DFT results

| Formula | Space group | Case | Functional | Remark | Result | expt. |
|---|---|---|---|---|---|---|
| Ge1 Ta1(001) | #198 | t_film = 5.1 Å | HSE06 | - | work function φ 4.02 eV | - |
| Al2 Ga1 Hf1 | #69 | - | HSE06 | - | theoretical band gap E_g 0.00 eV | - |
| Pd4 Zr3 | #148 | Pt at the Pd position (site 2 of 3), 1/16 substitution | r2SCAN-L | doubtful: it includes the strain energy of another functional's geometry | substitution energy -0.67 eV | - |
| Co1 Fe1 Mn1 Pd1(110) | #99 | t_film = 7.7 Å | BLYP | - | total magnetic moment per atom 2.04 μB/atom | - |
| As1 Ba1 Ga1 Rh2 | #107 | Hg at the Ga position, 1/5 substitution | r2SCAN+SOC | - | substitution energy 1.11 eV | - |
| Ge1 In2 Na2 Se6 | #9 | neutral Se monovacancy (site 5 of 6), 44 atoms per supercell | HSE06 | - | theoretical max. energy gap near E_F 2.290 eV; theoretical energy gap between occupied and unoccupied states 2.290 eV | undoped Ge1 In2 Na2 Se6 (Cc): band gap 2.47 eV (powder, UV-vis-NIR diffuse reflectance) |
| Ba2 Ir1 Mn1 O6 | #225 | neutral Ir monovacancy, 40 atoms per supercell | r2SCAN+rVV10 | - | electronic density of states near the Fermi level (within about 0.4 eV) 0.435 states/eV per atom; spin polarization around the Fermi energy 56.23 %; total spin magnetic moment of the cell 20.09 Bohr magnetons; largest local spin magnetic moment μ_spin 3.200 Bohr magnetons | - |
| CaPd4Ga6 | P-6m2 | Au substituting for Pd (9-fold site), 1 in 12 | r2SCAN-L | doubtful: it includes the strain energy of another functional's geometry | substitution energy 0.73 eV | - |
| ordered ScSe0.5S0.5 | #194 | - | r²SCAN | - | atomic volume 18.9 Å³ per atom | - |
| Cr1 F6 Rb1 | #148 | - | rMS-RPBEl | - | largest local spin magnetic moment μ_spin 0.976 Bohr magnetons | - |
| antifluorite Li2S(110) | - | t_film = 12.0 Å | PBEsol | - | ionization potential (IP) 5.39 eV | - |
| alpha-Si3N4 | #159 | Te at the Si position (site 2 of 2), 1/12 substitution | PBEsol | - | theoretical max. energy gap near E_F 2.123 eV; theoretical energy gap between occupied and unoccupied states 2.123 eV | undoped Si3N4 (P31c): optical gap 5.6 eV (powder, diffuse reflectance edge) |
| Mn1 Pb2 Zr6 | #189 | - | PET-OMat-S (machine-learned potential) | - | elastic stiffness c44 62.24 GPa; max. Γ phonon freq. (computed cell) 211.8 cm⁻¹; ν_VRH 0.287 | - |
| ordered Cd0.75Zn0.25S | #156 | neutral Cd monovacancy (site 1 of 6), 48-atom simulation cell, with respect to the elemental phases | OFR2 | doubtful: it includes the strain energy of another functional's geometry | defect formation enthalpy ΔH_f 4.11 eV | - |
| Ca1 Ni1 Si2 | - | (11-20)-oriented film, around 8 Å in thickness, indices relative to the ordered structure's axes | HSE06 | - | electronic density of states near the Fermi level (within about 0.2 eV) 0.286 states/eV per atom | - |
| TlSe-type In0.5Ga0.5Te | #140 | - | r²SCAN | - | unit-cell parameter a 8.540 Å; lattice parameter c 6.785 Å | - |
| Ag5 Cu4 | #139 | - | BEEF-vdW | doubtful: it includes the strain energy of another functional's geometry | ΔE_f 0.07 eV per atom | - |
| Al | #139 | - | HSE06 | - | electronic density of states near the Fermi level (within about 0.4 eV) 0.343 states/eV per atom | - |
| Ge1 Si1 Zr3 | #12 | Sb at the Si position, 1/6 substitution | TM | - | electronic density of states near the Fermi level (within about 0.4 eV) 0.703 states/eV per atom | - |
| Co1 Ni1 P2 Sr1(100) | #119 | t_film = 3.8 Å | PBEsol | - | mean nearest-neighbor separation 2.256 Å; slab thickness between the outermost nuclei 3.126 Å; minimum atomic pair distance r_min 2.079 Å | - |
| Ta4IrC2 | P21/m | - | r²SCAN | - | electronic density of states near the Fermi level (within about 0.4 eV) 0.455 states/eV per atom | - |
| tetragonal Cr2B | - | - | PET-OMat-S (machine-learned potential) | - | atomic volume 9.4 Å³ per atom | volume 9.67 Å³/atom (diffraction) |
| N1 Ti3 | #167 | neutral Ti monovacancy, 32 atoms per supercell | HSE06 | - | electronic density of states near the Fermi level (within about 0.4 eV) 0.519 states/eV per atom | - |
| Ga3 In5 Se6 Te2 | #8 | - | PET-OMAD-S+D3(BJ) (machine-learned potential) | - | atomic volume 27.0 Å³ per atom | - |